DFT results

crystal  space group  case  functional  remark  result  experimental value
CoAuIn3  P3m1  at 6 GPa  MACE-MPA-0 (machine-learned potential)  -  volume per atom 19.0 Å³/atom  -
TaGe  Pnma  -  DFT-r2SCAN  -  density of states N(E) averaged over approximately EF ± 0.2 eV 0.662 states/eV per atom  -
tetragonal In₂LiAgSe₄  I4̄, #82  -  DFT-r2SCAN  without LO-TO splitting  highest optical phonon frequency at Γ 322 cm-1  -
hexagonal AuAgK₆O₂  P6̄m2, #187  -  SevenNet-0 (machine-learned potential)  -  elastic modulus C11 12.19 GPa; elastic modulus C12 4.05 GPa; elastic modulus C13 1.99 GPa; elastic modulus C33 34.23 GPa; elastic modulus C44 -0.08 GPa  -
ferroelectric orthorhombic ZrO₂  -  biaxially strained by +0.5% in the (010) plane  DFT-r2SCAN  -  total energy per atom referenced to zero strain 0.656 meV atom⁻¹; avg. in-plane stress (+ = tension) 1.836 GPa  -
TiW3  Fm-3m  -  revTPSS  -  density of states N(E) averaged over approximately EF ± 0.2 eV 0.802 states/eV per atom; Fermi-surface average of vF 5.717 10⁵ m/s  -
trigonal InSc₂N₃  P3̄m1, #164  at a pressure of 8 GPa  DFT-r2SCAN  -  calculated Eg 1.39 eV  -
cubic Cu₃AsS₄  P4̄3m, #215  biaxially strained by +1% in the (111) plane  DFT-r2SCAN  without LO-TO splitting  highest optical phonon frequency at Γ 320 cm-1  -
tetragonal Pd₂SrAs₂  I4/mmm, #139  with the lattice vectors of SrCo₂As₂  PBEsol+SOC  -  density of states N(E) averaged over approximately EF ± 0.2 eV 0.779 states/eV per atom  -
tetragonal Zn₂Rb₂H₄ClF  I4/mmm, #139  -  rVV10  without LO-TO splitting  highest optical phonon frequency at Γ 856 cm-1  -
Fe5Al4Si  P4/mmm  +3% biaxial strain in the (110) plane  DFT-HSE06  doubtful: the cell isn't fully relaxed  density of states N(E) averaged over approximately EF ± 0.2 eV 0.247 states/eV per atom; DOS spin polarization near EF -28.65 %; maximum atom-resolved spin moment 2.804 Bohr magnetons; total energy per atom referenced to zero strain 55.45 meV atom⁻¹; avg. in-plane stress (+ = tension) 4.799 GPa  -
cubic AlCoMn₂  F4̄3m, #216  -  optB86b-vdW+SOC  -  net magnetic moment μ 1.74 μ_B/atom  saturation moment per atom 0.515 μB (polycrystal, 5 K, SQUID VSM magnetisation)
ZrTi2B2  I4/mmm  -  TM  -  density of states N(E) averaged over approximately EF ± 0.2 eV 0.897 states/eV per atom  -
monoclinic ThLi₂K₂S₄  C2/m, #12  -  DFT-r2SCAN  -  minimum optical phonon frequency ω_min at the Γ point (imaginary modes negative) 71.51 cm-1; average high-frequency dielectric constant 4.036; orientationally averaged refractive index in the long-wavelength limit 2.009  -
rhombohedral Sc₂PAs  R3̄m, #166  -  optB88-vdW  -  density of states N(E) averaged over approximately EF ± 0.2 eV 0.133 states/eV per atom  -
cubic Ca₂C  Fm3̄m, #225  -  DFT-r2SCAN  -  minimum optical phonon frequency ω_min at the Γ point (imaginary modes negative) 227.4 cm-1  -
L10 PdMn  -  uniaxially strained by -0.75% along [110]  DFT (LDA)  -  net magnetic moment μ 0.00 μ_B/atom  -
CdZnSeTe  I212121  at 2 GPa  DFT-PBEsol  -  minimum optical phonon frequency ω_min at the Γ point (imaginary modes negative) 38.86 cm-1  -
tetragonal Cu₂MgCa₃  P4/mmm, #123  biaxially strained by +0.5% in the (100) plane  DFT-HSE06  -  volume per atom 26.5 Å³/atom  -
Ga4AsPSb2  I-4  +1.5% uniaxial strain along [100], other dimensions held  DFT-HSE06  -  minimum optical phonon frequency ω_min at the Γ point (imaginary modes negative) 72.83 cm-1  -
tetragonal InSc₂CdN  P4/mmm, #123  -  MACE-MPA-0 (machine-learned potential)  -  elastic modulus C44 49.42 GPa; isotropic Poisson ratio (VRH) 0.250; polycrystalline P-wave velocity 5.062 km/s; polycrystalline transverse sound velocity 2.921 km/s; Debye characteristic temperature from elastic data 367.4 K  -
rhombohedral ZnMgSe₂  R3m, #160  -  PBEsol on HSE06 bands + SOC  -  electron mobility (directional average, 300 K) 474.5 cm² V⁻¹ s⁻¹; μe in the basal plane at room temperature 494.5 cm² V⁻¹ s⁻¹; c-axis electron mobility at room temperature 434.6 cm² V⁻¹ s⁻¹; μh (300 K, directional average) 33.48 cm² V⁻¹ s⁻¹; mobility of holes parallel to the basal plane at room temperature 40.63 cm² V⁻¹ s⁻¹; 300 K hole mobility along the crystallographic c axis 19.16 cm² V⁻¹ s⁻¹  -
orthorhombic BFCl₂  Cmcm, #63  at a pressure of 1.5 GPa  rVV10  -  volume per atom 19.0 Å³/atom  -
tetragonal InCuSn₂  P4/mmm, #123  -  SCAN  doubtful  Fermi-surface average of vF 10.63 10⁵ m/s  -
trigonal GaIn₂La₃  P3̄m1, #164  uniaxially strained by +1.5% along [112̄0]  DFT-r2SCAN  without LO-TO splitting  highest optical phonon frequency at Γ 143 cm-1  -
tetragonal HfRb₂IBr₅  I4mm, #107  -  DD-RSH-CAM  -  calculated minimum direct band gap 5.207 eV  -
orthorhombic ZnPdLa₂  Amm2, #38  -  DFT-PBEsol  doubtful  electron-phonon resistivity at 300 K 179.1 μΩ·cm  -
KInO2  P63/mmc  -  PBE0  without LO-TO splitting  highest optical phonon frequency at Γ 523 cm-1  -
orthorhombic Cu₂GeS₂Te  Imm2, #44  uniaxially strained by -2% along [010]  r²SCAN-L  -  total energy per atom referenced to zero strain 1.593 meV atom⁻¹; tension-positive uniaxial stress -1.938 GPa  -
β-BeO  -  biaxially strained by +1.5% in the (110) plane  MACE-MPA-0 (machine-learned potential)  -  total energy per atom referenced to zero strain 4.372 meV atom⁻¹; avg. in-plane stress (+ = tension) 6.306 GPa  -
Ta2ZnC  R-3m  -  PET-MAD-S 1.6 (machine-learned potential)  -  bulk elastic modulus 171 GPa  -
tetragonal Sn₄AuPd  P4/mmm, #123  -  DFT-r2SCAN  -  ρph(300 K) in the ab plane 16.79 μΩ·cm; c-axis electron-phonon resistivity at room temperature 16.24 μΩ·cm; λep 0.631; electron mean free path at room temperature 7.282 nm  -